| formula | symmetry | case | functional | remark | result | expt. |
|---|---|---|---|---|---|---|
| RuCuBi2O6 | R3 | at p = 2 GPa | DFT-HSE06 | not the ground state | mean atomic volume 13.1 Å^3/atom | - |
| MoVC | I-42d | - | DFT-r2SCAN | - | E_f -0.28 eV atom⁻¹ | - |
| MgTiAuPd | F-43m | - | DFT-r2SCAN | - | computed energy gap 0.00 eV | - |
| Sr3MgAg2 | P4/mmm | - | PET-MAD-S 1.6 (machine-learned potential) | - | frequency of the highest optical mode at Γ in the computed cell 167.8 1/cm | - |
| KLiTa2O6 | Pmm2 | - | DFT-HSE06 | - | mean atomic volume 12.6 Å^3/atom | - |
| Ru3Co2Al5 | P2/m | - | DFT-r2SCAN | - | mean Co-site bond distance (CN = 14) 2.685 Å | - |
| WNi6Zn | P4/mmm | +1% biaxial strain in the (001) plane | DFT-r2SCAN | - | lowest zone-centre optic mode frequency (negative when imaginary) 136.7 1/cm | - |
| VNb2 | I4/mmm | - | optB88-vdW | - | lowest zone-centre optic mode frequency (negative when imaginary) 166.7 1/cm | - |
| L21 MnFe2Si | - | uniaxial strain ∥ [001]: +1.5% | DFT-HSE06 | doubtful; without LO-TO splitting | top zone-centre optical mode 439 1/cm | - |
| Cs2Cu2SSe | Amm2 | - | r2SCAN+D3(BJ)-ATM | without LO-TO splitting | top zone-centre optical mode 405 1/cm | - |
| KMgBN2 | I-4m2 | - | EV93 | - | ⟨ε∞⟩ 3.194; n∞ (orientational average) 1.787 | - |
| CsLiZnF6 | P312 | strained +1.5% in shear between [11-20] and [1-100] | PET-OMat-S (machine-learned potential) | - | E_strain 0.128 meV atom⁻¹; shear stress τ 0.155 GPa | - |
| GaAl2P3 | C2221 | - | evGW0@r2SCAN | - | computed energy gap 2.25 eV | - |
| TiAgAl | P63/mmc | - | DFT-r2SCAN | - | E_f -0.16 eV atom⁻¹ | - |
| Hf5TiS6 | P-62m | (0001) biaxial strain, ε = -1% | DFT-r2SCAN | - | out-of-plane strain normal to (0001) 0.682 % | - |
| Mn2GeS4 | I-42m | - | SevenNet-l3i5 (machine-learned potential) | doubtful: it relaxed to a cell whose proportions differ from the given one's by over 8% | mean atomic volume 24.0 Å^3/atom | Mn2GeS4 (Pnma): volume = 20.55 Å³/atom (diffraction) |
| Na2HgCl3I | P1 | on the lattice of Ag2HgCl3I | DFT-r2SCAN | without LO-TO splitting | top zone-centre optical mode 256 1/cm | - |
| α-ThSi2-type lanthanum disilicide | - | - | DFT-PBEsol | - | lowest zone-centre optic mode frequency (negative when imaginary) 112.8 1/cm | - |
| CsLi2TeI | I4mm | - | DFT-HSE06 | - | computed energy gap 3.62 eV | - |
| Al5P3As2 | Imm2 | at 1 GPa | PET-OMAD-S (machine-learned potential) | - | mean κ_lat (T = 300 K) 34.73 W m-1 K-1; average lattice thermal conductivity of the isotopically pure crystal at 300 K 34.73 W m-1 K-1 | - |
| Sc2SbTe | R-3m | - | DFT-r2SCAN | - | ab-plane electron-phonon resistivity at 300 K 23.66 μΩ-cm; phonon-induced electrical resistivity in the c direction at 300 K 27.53 μΩ-cm; λep 0.278; electron MFP at 300 K 7.059 nm | - |
| CaZnIn | C2/m | - | r2SCAN+SOC | - | DOS near EF (about ±0.2 eV) 0.361 states/eV per atom | - |
| SrRhZn | P-6m2 | - | PET-OMat-S (machine-learned potential) | - | G_VRH 19.60 GPa; isotropic Young's modulus in the Voigt–Reuss–Hill (VRH) scheme 52.79 GPa; elastic stiffness coefficient c11 103.0 GPa; elastic stiffness coefficient c12 74.49 GPa; elastic stiffness coefficient c13 32.29 GPa; elastic stiffness coefficient c33 66.03 GPa | - |
| Ga4N3As | P3m1 | -1.5% uniaxial strain along [1-100] | DFT-PBEsol | without LO-TO splitting | top zone-centre optical mode 628 1/cm | - |
| AgLaYAl | F-43m | - | MS1 | - | DOS near EF (about ±0.2 eV) 0.856 states/eV per atom; average vF 2.534 10⁵ m/s | - |
| ScY4N5 | I4/m | - | MN12-SX | - | computed energy gap 1.35 eV | - |
| C15b HfNi5 | - | - | PBEsol+DMFT | - | largest paramagnetic-state d-shell local moment at long times 0.358 μ_B; largest instantaneous d-shell magnetic moment 1.033 μ_B; effective mass enhancement 1.805 | - |
| Mg2CdZnO4 | P-4m2 | +1% axial strain along [001] at fixed cross-section | DFT-PBEsol | - | E_strain 0.432 meV atom⁻¹; uniaxial stress σ (positive in tension) 1.377 GPa | - |
| Sr6SnO8 | Fm-3m | - | DFT-PBEsol | - | electron band mass 0.38 m_0 | - |
| Ti3Mo5 | Cmmm | - | EAM (force field) | - | G_VRH 93.35 GPa; isotropic Young's modulus in the Voigt–Reuss–Hill (VRH) scheme 241.2 GPa; Poisson's ratio (Voigt–Reuss–Hill average) 0.292; polycrystalline longitudinal sound velocity 6.303 km s⁻¹; speed of sound (shear waves, polycrystal) 3.418 km s⁻¹; Debye temperature (elastic) 448.8 K | - |
| CaMgAgAu | Cm | - | PET-OMat-S (machine-learned potential) | - | mean atomic volume 22.6 Å^3/atom | - |
| Pd5In | P4/mmm | - | DFT (LDA) | - | DOS near EF (about ±0.2 eV) 0.952 states/eV per atom | - |